With DFT (PBEsol), we obtain for V2MoO8 in Cm a volume of 13.1 Å³/atom. In the lab, V2MoO8 (Cmm2) shows a volume of 13.18 Å³/atom (diffraction).
With r2SCAN meta-GGA, we obtain for Ge₇Si₃ in No. 160 (+2.4% biaxial strain in the (11-20) plane) (remark: without LO-TO splitting) a top optical phonon of 446 cm-1.
Calculations on Ti₃S₂Se₄ in No. 164 with r2SCAN+D3(BJ) (remark: without LO-TO splitting) yield a top optical phonon of 371 cm-1.
Calculations on Sc₃Ru₂Ni in No. 65 with r2SCAN meta-GGA yield a density of states within about 0.2 eV of the Fermi level of 0.444 states/eV per atom, a Drude plasma energy (mean over directions) of 5.221 eV and a resistivity times mean free path, ρλ (mean over directions) of 11.74 10⁻¹⁶ Ω m².
With r2SCAN meta-GGA, we obtain for LiZnPO4 in I-4 (-1% uniaxial strain along [100]) a lattice constant c of 7.454 Å, a density of 3.378 g/cm³, a mean distance to the nearest neighbour of 1.664 Å, a shortest distance from Li to its first shell of neighbours of 1.980 Å, a longest distance from Li to its first shell of neighbours of 1.983 Å and a mean transverse strain of 0.334 %.
With r2SCAN meta-GGA, we obtain for InSb₂ in No. 164 a density of states within about 0.2 eV of the Fermi level of 0.534 states/eV per atom, a mean Fermi velocity of 10.04 10⁵ m/s, a Drude plasma energy (mean over directions) of 8.213 eV, a Drude plasma energy (in the basal plane) of 8.033 eV, a Drude plasma energy (along c) of 8.562 eV and a resistivity times mean free path, ρλ (mean over directions) of 9.120 10⁻¹⁶ Ω m².
Calculations on GaAl₂P₃ in No. 44 with r2SCAN meta-GGA (remark: without LO-TO splitting) yield a top optical phonon of 447 cm-1.
Calculations on Cu₂Ga₂STe₃ in No. 5 (+2% biaxial strain in the (001) plane) with HSE06 hybrid DFT yield a calculated band gap of 1.27 eV.
Calculations on PtTe₅ in No. 65 with r2SCAN+rVV10 yield a lattice constant a of 4.024 Å, a lattice constant b of 14.74 Å, a lattice constant c of 6.020 Å, a density of 7.749 g/cm³, a mean distance to the nearest neighbour of 2.845 Å and a shortest distance from Te to its first shell of neighbours of 2.685 Å.
Calculations on LaNiGe in No. 129 with r2SCAN meta-GGA yield a density of states within about 0.2 eV of the Fermi level of 0.746 states/eV per atom, a Drude plasma energy (mean over directions) of 2.953 eV, a Drude plasma energy (in the basal plane) of 3.184 eV, a Drude plasma energy (along c) of 2.426 eV, a resistivity times mean free path, ρλ (mean over directions) of 19.62 10⁻¹⁶ Ω m² and a resistivity times mean free path, ρλ (in the basal plane) of 17.23 10⁻¹⁶ Ω m².
Calculations on MgZn₃Te₄ in No. 215 (-3% biaxial strain in the (110) plane) with DD-RSH-CAM yield a calculated band gap of 2.62 eV. As measured, unstrained MgZn3Te4 (alloy, F-43m) has a band gap of 2.4 eV (UV-vis-NIR transmittance).
Calculations on Sc2N in P-3m1 with HSE06 hybrid DFT yield a lowest optical phonon at the zone centre (negative if imaginary) of 206.5 cm⁻¹.
Calculations on TaNb₂Au₆In₃ in No. 65 with SOGGA yield an energy of formation of -0.15 eV/atom.
With HSE06+D3, we obtain for Hf₂ZrSSe₅ in No. 8 (+2% biaxial strain in the (001) plane, other dimensions held) (remark: without LO-TO splitting) a top optical phonon of 287 cm-1.
Calculations on Cs3Na3As2 in R-3m with HSE06 hybrid DFT yield a calculated band gap of 0.74 eV.
Calculations on HfIrAl in No. 216 with r2SCAN meta-GGA yield a bulk modulus of 155 GPa.
Calculations on PdPtTe2 in Pmmm with DFT (PBEsol) yield a transverse speed of sound in a polycrystal of 1.138 km/s and an elastic Debye temperature of 129.6 K.
Calculations on HgZn₃STe₃ in No. 160 with optB88-vdW yield a volume of 28.6 Å³/atom.
Calculations on RhAl₄ in No. 166 with r2SCAN meta-GGA yield a density of 4.586 g/cm³, a mean distance to the nearest neighbour of 2.626 Å, a lattice constant a of 2.896 Å, a lattice constant c of 31.53 Å and a mean distance from the Rh site to its 12 nearest neighbours of 2.715 Å.
With DFT (PBEsol), we obtain for BaCdGa₃ in No. 22 a volume of 22.9 Å³/atom.
Calculations on Hf3SSe4Te in P3m1 (+1% uniaxial strain along [11-20]) with vdW-DF2 yield a density of states within about 0.2 eV of the Fermi level of 0.179 states/eV per atom.
With SevenNet-l3i5 (machine-learned potential), we obtain for WCoGe in P63mc a lowest optical phonon at the zone centre (negative if imaginary) of 88.75 cm⁻¹.
Calculations on GaB2N2P in I-4m2 with PET-OMat-S (machine-learned potential) yield a lowest optical phonon at the zone centre (negative if imaginary) of 216.9 cm⁻¹.
With r2SCAN meta-GGA, we obtain for BaSrCd₂O₂S₂ in No. 156 a lattice constant a of 4.124 Å, a lattice constant c of 12.36 Å, a density of 4.981 g/cm³ and a mean distance to the nearest neighbour of 2.331 Å.
With HSE06 hybrid DFT, we obtain for Ge2P3N in P21 a calculated band gap of 0.00 eV.
With DFT-LDA, we obtain for TaWSe₃S in No. 6 a calculated band gap of 0.00 eV.
With HSE06+D3(BJ), we obtain for Ga₄TeSeS₂ in No. 8 (+2% biaxial strain in the (100) plane, other dimensions held) a calculated band gap of 1.32 eV.
With DFT (PBEsol), we obtain for Tl2CdZnF6 in P4/mmm (+2.4% biaxial strain in the (001) plane, other dimensions held) a lowest optical phonon at the zone centre (negative if imaginary) of -44.90 cm⁻¹, a mean electronic relative permittivity of 3.319, a long-wavelength refractive index (mean over directions) of 1.822 and a birefringence (extraordinary less ordinary index) of 0.009.
With rev-vdW-DF2, we obtain for AgCoP in No. 216 a volume of 14.7 Å³/atom.
Calculations on CdLa2SiO6 in R-3 with DFT (PBEsol) yield a static permittivity of 26.8.
Calculations on V₂PtS₄Se₂ in No. 12 with r2SCAN+D3(BJ) yield a net moment of 0.25 μB/atom.
Calculations on Ca2BiI in R-3m with GW (G0W0@r2SCAN) yield a calculated band gap of 1.97 eV.